Calculated properties

DFT-PBEsol gives Ta2TiVSi8 (#8) a mass density of 6.741 g/cc, a mean distance to the closest neighbouring atom of 2.478 Å, a unit-cell edge length a of 15.29 Å, a lattice parameter b of 3.502 Å, a unit-cell edge length c of 7.125 Å and a β (conventional cell) of 117.7 deg.
DFT (LDA) predicts that a neutral Cd vacancy (next to 1 S and 3 Te) in Cd3S2Te (P3m1) (under -3% of biaxial strain in the (0001) plane (on the ordered crystal's own axes), 24-atom cell) has a mean outward relaxation of the nearest neighbours around the defect of -0.369 Å and a maximum displacement of a host atom from its unrelaxed position of 0.411 Å.
MACE-MPA-0 (machine-learned potential) predicts that AlIn2GaO6 (#146) has a heat of formation of -2.11 eV atom⁻¹.
DFT-PBEsol gives the CoFe(110) surface (#221) (15.4 Å thick film) (remark: doubtful: the cells may differ in a second way, such as a distortion that only some of them made, so their differences needn't come from the stated change) a γ_surf of 0.87 J/m².
MACE-MPA-0+D3(BJ) (machine-learned potential) predicts that a substitutional I dopant (I_Se) in trigonal selenium (#154) (1-in-27 replacement) has a substitution energy of -0.04 eV.
HSE03 gives a two-dimensional crystal of NiClI (#160) (1L) (remark: doubtful) an ionization energy of 5.60 eV.
DFT-PBEsol gives CsKGe2I6 (#160) a hole eff. mass (directional harmonic avg.) of 0.100 m_0 and a maximum phonon frequency at Γ (simulation cell) of 163.2 1/cm.
DFT-PBEsol gives the (100) surface of rutile HfO2 (P42/mnm) (7.2 Å film) a computed minimum vertical band gap of 3.917 eV. In experiments on bulk HfO2 (monoclinic, P21/c), the smallest direct gap is 5.61 eV (powder, 300 K, diffuse reflectance).
DFT-PBE gives substitutional Mg on the Ag site (Mg_Ag) (site 2 of 3) in Ag3Cu5O4 (#10) (1-in-6 replacement) a unit-cell edge length a of 4.413 Å, a lattice parameter b of 6.029 Å, a unit-cell edge length c of 6.928 Å, a doped-site bond distance d_avg, averaged over the 2 nearest neighbours of 1.917 Å and an atomic volume change ΔΩ/Ω0 of 0.019 %.
DFT-r2SCAN predicts that a two-dimensional crystal of ordered TiS1.5Se0.5 (#8) (3 monolayers) has a computed band gap of 0.15 eV.
rev-vdW-DF2 predicts that a neutral H interstitial in TaSSe (P63mc) (24-atom cell) has an electronic DOS in a window of about ±0.4 eV centered on the Fermi energy of 0.527 states/eV per atom.
DFT (LDA) predicts that substitutional Ti on the Zr site (Ti_Zr) (6-fold site) in ZrWN2 (#174) (16.7% Ti doping) has an electronic DOS in a window of about ±0.4 eV centered on the Fermi energy of 0.167 states/eV per atom.
DFT-PBE gives a slab cut parallel to the (0001) plane of cobalt (~12 Å thick, outermost Co replaced by Cu) a WF of 4.87 eV.
DFT-PBE gives the InAlO3(11-20) surface (#160) (11.5 Å thick film) an electron affinity χ of 4.86 eV.
DFT-PBE gives the Nb3VN4(11-20) surface (#187) (4.4 Å thick film) a WF of 3.52 eV.
DFT-PBEsol predicts that ZrTiGe2O8 (Immm) has an average bond length from Zr to its 6 closest atoms of 2.062 Å.
DFT (LDA) predicts that neutral interstitial H (H_i) in ordered PbCl0.5I1.5 (#156) (36-site supercell) (remark: doubtful: the moment doesn't fit the electron count, so bands are partly filled on this k-mesh) has a net μ_spin per cell of 0.534 Bohr magnetons and a maximum local spin moment of 0.067 Bohr magnetons.
DFT (LDA) gives Hf3ZnCo2Ga3 (#174) (remark: doubtful: it includes the strain energy of another functional's geometry) an enthalpy of mixing ΔH_mix from the P-62m end members HfCoGa and HfZnGa of -49.79 meV/atom.
rSCAN gives a neutral Ge-on-Si antisite (Ge_Si) in Ge2SiN4 (#122) (28-atom host supercell, chemical potentials taken from the elemental phases) (remark: doubtful: it includes the strain energy of another functional's geometry) a defect formation energy of 2.62 eV.
DFT-PBEsol gives Hf substituting for Ta in TaN (P-6m2) (under -2.4% of biaxial strain in the (0001) plane, 12.5% Hf) an electronic DOS in a window of about ±0.4 eV centered on the Fermi energy of 0.213 states/eV per atom.
DFT-r2SCAN predicts that K2PbP3 (#166) (remark: doubtful: the cell and its end members may not have kept one structure) has an enthalpy of mixing ΔH_mix from the Fd-3m end members KPb2 and KP2 of -33.46 meV/atom.
DFT-PBEsol predicts that substitutional Cl on the O site (Cl_O) in nickel oxide (#166) (1-in-14 replacement) has a unit-cell edge length a of 2.959 Å, a unit-cell edge length c of 7.182 Å, a doped-site bond distance d_avg, averaged over the 6 nearest neighbours of 2.242 Å and an atomic volume change ΔΩ/Ω0 of 3.828 %.
DFT-PBE gives the Ti2PBr(11-20) surface (#187) (8.4 Å thick film) a γ_surf of 0.91 J/m².
PW91 gives Ga2SbBi (#160) an electronic DOS in a window of about ±0.4 eV centered on the Fermi energy of 0.086 states/eV per atom.
RPBE predicts that Se substituting for As (site 3 of 3) in Ga2AsSb (P3m1) (1 in 9) (remark: doubtful: it includes the strain energy of another functional's geometry) has a substitution energy of -0.05 eV.
PBEsol+D3(BJ) gives the sodium bismuth fluoride(11-20) surface (#166) (8.2 Å thick film) a γ_surf of 0.60 J/m².
PET-OMat-S (machine-learned potential) gives MgCdZn4S4Se2 (#21) a VRH shear modulus G of 25.72 GPa, a polycrystalline Young's modulus (Hill) of 67.35 GPa, a maximum phonon frequency at Γ (simulation cell) of 349.3 1/cm and an enthalpy of mixing ΔH_mix from the I-4m2 end members MgZn2S2Se and CdZn2S2Se of 0.120 meV/atom.
PBE0@PBE predicts that HfSiO4 (I-4m2) (under +1% of biaxial strain in the (001) plane (on the ordered crystal's own axes)) has a computed widest band gap in the vicinity of the Fermi level of 7.118 eV and a computed HOMO-LUMO energy gap ΔEHL of 7.118 eV. As measured, unstrained HfSiO4 (amorphous) has a band gap of 6.0 eV.
DFT-PBE predicts that a neutral vacant Bi site (Va_Bi) in NaLaBiI (#123) (32-atom host supercell, chemical potentials taken from the elemental phases) (remark: doubtful) has a defect formation energy of 3.02 eV.
DFT (LDA) predicts that a neutral Mg-on-Cd antisite (Mg_Cd) in ordered Mg0.5Cd0.5Te (#156) (36-site supercell) has a mean outward relaxation of the nearest neighbours around the defect of -0.020 Å and a maximum displacement of a host atom from its unrelaxed position of 0.025 Å.
DFT-r2SCAN predicts that a neutral Hg vacancy (site 3 of 3) in Hg4SnGeSe8 (C2) (28-atom cell, from the pure elements) (remark: doubtful: it includes the strain energy of another functional's geometry) has a defect formation energy of 1.57 eV.
DFT-r2SCAN predicts that the (001) surface of RuNiGe2 (P21/m) (18.9 Å film) (remark: doubtful: it includes the strain energy of another functional's geometry) has a γ_surf of 1.65 J/m².